First-principles data

Li3NbSe3Te (No. 160) was studied in DFT (PBEsol), where its volume equals 31 Å^3/atom.
Cd3ZnS4 (No. 156) was studied in Stillinger-Weber (force field), where its volume equals 23 Å^3/atom.
LaCd2 (No. 227) was studied in DFT (PBEsol), where its volume equals 25 Å^3/atom.
PtGaGe (No. 216) was studied in AM05, where its volume equals 18 Å^3/atom.
Hg4Te3Se (No. 215) was studied in DFT (r2SCAN), where its volume equals 34 Å^3/atom.
Within SCAN, Pb3SnSeTe3 (No. 123) is found to have a volume of 32 Å^3/atom.
Within DFT (r2SCAN), RbPBr6 (No. 12) ((001)-plane biaxial strain: +1.5%) is found to have a volume of 35 Å^3/atom.
Within SevenNet-0 (machine-learned potential), Hf4Fe (No. 87) (under an applied pressure of 6 GPa) is found to have a volume of 19 Å^3/atom.
CsKTe (F-43m) was studied in PET-OMat-S+D3(BJ) (machine-learned potential), where its volume equals 52 Å^3/atom.
Experimentally, unstrained TiCu2Al (Fm-3m) has a volume of 13.66 Å³/atom (diffraction). L21 TiCu2Al ((001)-plane biaxial strain: +0.8%) was studied in DFT (PBEsol), where its volume equals 13 Å^3/atom.
Within SOGGA, BaCa2S3 (Immm) is found to have a volume of 25 Å^3/atom.
Within PET-OMAD-S+D3(BJ) (machine-learned potential), Mg2Ga2S5 (No. 164) is found to have a volume of 19 Å^3/atom.